Compound & Symmetry & Case & Theory & Remark & Result & lab value \\
\hline
Ir2Se3 & Pbcn & point defect Co_Ir, 12.5% Co-doped & rSCAN & - & theoretical gap between the highest occupied and lowest unoccupied levels 0.120 eV & - \\
Sc2Al & P63/mmc & Ga substituting for Al, 1 in 12 & SevenNet-0 (machine-learned potential) & - & substitution energy E_sub -0.47 eV & - \\
Sn3Ge3H2 & - & two-dimensional crystal & DFT (PBEsol) & - & length of lattice vector a 4.287 angstrom; lattice parameter b 7.209 angstrom; vertical height h between the lowest and highest atoms 12.47 angstrom & - \\
α-SnSe & Pnma & sheet, 3 layers & DFT-LDA & - & electron affinity 3.93 eV & SnSe (orthorhombic (GeS-type, Pnma)): electron affinity = 4.03 eV ((100) face, photoemission plus optical absorption) \\
Ga2BaLi2 & I4/mmm & (100) surface, 4.9 Å thick & DFT (PBEsol) & - & surface energy γ 0.53 J/m2 & - \\
LaAsO3 & P2_1/m & (001) surface, 12.1 Å thick & BLYP & doubtful: it includes the strain energy of another functional's geometry & surface energy γ 0.34 J/m2 & - \\
AlIn2As3 & I-4m2 & (100) surface, 6.3 Å thick & DFT (PBEsol) & - & ionization potential 5.01 eV & - \\
Al2In3As3Sb2 & Cm & neutral point defect Vac_In (next to 3 As and 1 Sb), 30-atom simulation cell, with respect to the elemental phases & DFT (PBE) & - & formation energy 2.58 eV & - \\